First-principles data

Formula, Space group, Case, experiment, Method, V/N [Å3/atom]
Na2HPO4, "P2_1, No. 4", uniaxial strain ε = +1% along [010], -, r2SCAN, 11.2
ordered Ba0.5Sr0.5TiO3, "P4/mmm, No. 123", -, -, MACE-MPA-0 (machine-learned potential), 12.7
R8 Si, "R-3, No. 148", -, "Si (Fd-3m): volume 20.02 Å³/atom (300 K, diffraction)", LDA, 17.7
CoCuSi4, R-3m, at 2 GPa, -, PBEsol, 13.3
Cs4TlNbBr12, "R-3m, No. 166", -, -, PBE, 40.7
GeSi3O8, C2, -, -, PET-OMat-S+D3(BJ) (machine-learned potential), 14.0
Ga2AlPAs2, "I-4m2, No. 119", under biaxial strain of +3% in the (001) plane, -, optB88-vdW, 23.6
AgCu3O2, "Cmce, No. 64", under biaxial strain of +1% in the (001) plane, -, r2SCAN, 14.2
Mo2CoNiSi8, "P2/m, No. 10", at 4 GPa, -, PBE, 14.1
SnZn2Se3, "Immm, No. 71", -, -, MACE-MPA-0 (machine-learned potential), 22.1
TiN, -, -, volume 9.49 Å³/atom (diffraction), RPBE, 9.8
NiAs-type CrTe, -, -, volume 21.31 Å³/atom (diffraction), PET-OMat-S (machine-learned potential), 23.3